G0W0 with the Bethe-Salpeter equation (from r2SCAN) predicts that LiBC4N4 (P-43m) (remark: estimated for the indirect exciton, with the direct one at 7.06 eV) has a calculated Eg^opt (G0W0+BSE) of 6.94 eV.

G0W0 with the Bethe-Salpeter equation (from r2SCAN) gives Ca₃CdTe₄ (P4̄3m) a calculated Eg^opt (G0W0+BSE) of 3.29 eV, a lowest G₀W₀-BSE excitation energy at Q = 0 of 3.29 eV and a calculated electron–hole binding energy counted in the optical gap E_opt of 0.23 eV.

G0W0 with the Bethe-Salpeter equation (from r2SCAN) predicts that CaSeO4 (I41/a) has a calculated Eg^opt (G0W0+BSE) of 6.03 eV, a lowest G₀W₀-BSE excitation energy at Q = 0 of 6.07 eV and a calculated electron–hole binding energy counted in the optical gap E_opt of 1.28 eV.

G0W0 with the Bethe-Salpeter equation (from r2SCAN) predicts that SrAlSiN3 (P21) has a calculated Eg^opt (G0W0+BSE) of 4.88 eV, a lowest G₀W₀-BSE excitation energy at Q = 0 of 4.95 eV and a calculated electron–hole binding energy counted in the optical gap E_opt of 0.46 eV.

G0W0 with the Wannier-Mott model (from r2SCAN) gives PtSnO₄ (P2/m) (remark: with the binding by the Wannier-Mott model) a calculated Eg^opt (G0W0+BSE) of 0.95 eV and a lowest G₀W₀-BSE excitation energy at Q = 0 of 0.95 eV.

G0W0 with the Bethe-Salpeter equation (from r2SCAN) gives SrTa4O11 (P6322) (remark: estimated for the indirect exciton, with the direct one at 4.98 eV) a calculated Eg^opt (G0W0+BSE) of 4.85 eV.

G0W0 with the Bethe-Salpeter equation (from r2SCAN) gives SrTeO₄ (Pbcn) a calculated Eg^opt (G0W0+BSE) of 4.52 eV, a lowest G₀W₀-BSE excitation energy at Q = 0 of 4.53 eV and a calculated electron–hole binding energy counted in the optical gap E_opt of 0.93 eV.

G0W0 with the Bethe-Salpeter equation (from r2SCAN) gives delafossite AgAlO2 (R-3m) (remark: estimated for the indirect exciton, with the direct one at 3.65 eV) a calculated Eg^opt (G0W0+BSE) of 2.44 eV. Experimentally, AgAlO2 (R-3m) has an optical gap of 3.6 eV (powder, diffuse reflectance).